First-principles data

compound & symmetry & case & method & remark & result & expt. \\
\hline
chalcopyrite CuAlS2 & I-42d & - & PET-MAD-S 1.6 (machine-learned potential) & - & formation energy -0.99 eV per atom & - \\
ordered In$_{0.5}$Ga$_{1.5}$O$_3$ & Cm, No. 8 & [100] axis strained uniaxially by -1% & GLLB-SC & doubtful & hole mass (harmonic mean over directions) 3.987 m_e & - \\
Cs2Pb2ClBr5 & Fmm2 & - & LDA & - & formation energy -1.61 eV per atom & - \\
SnMgO$_2$ & P4/nmm, No. 129 & - & LDA & doubtful: it includes the strain energy of another functional's geometry & formation energy -1.98 eV per atom & - \\
AlBN$_2$ & P-3m1, No. 164 & at 1.5 GPa & PBE+D3(BJ) & - & hole mass (harmonic mean over directions) 2.429 m_e & - \\
BaSr$_2$Sn$_3$O$_6$ & C2, No. 5 & -2.4% isotropic strain within the (001) plane & r2SCAN & - & lattice constant a 9.669 Å; lattice constant b 5.713 Å; lattice constant c 7.428 Å; density 6.192 g/cm³; mean distance to the nearest neighbour 2.188 Å; shortest distance from O to its first shell of neighbours 2.037 Å & - \\
Ba2BiTaO6 & R-3 & - & PBEsol & - & calculated band gap 2.46 eV & Ba2BiTaO6 (R-3): band gap = 3.2 eV (film, 40 nm, optical absorption) \\
ordered W$_{0.5}$Mo$_{0.5}$Se$_2$ & - & 2D form & PBEsol & - & electron affinity 5.00 eV & - \\